1. SiP in C2/m, #12, -1.5% uniaxial strain parallel to [010]: LMBJ computed smallest direct gap 1.683 eV; vs observed: unstrained SiP (Cmc21): band gap 1.71 eV
2. PbB<sub>2</sub>SiO<sub>6</sub> in R-3, #148, lattice fixed to that of PbB<sub>2</sub>GeO<sub>6</sub>: AK13 computed smallest direct gap 5.682 eV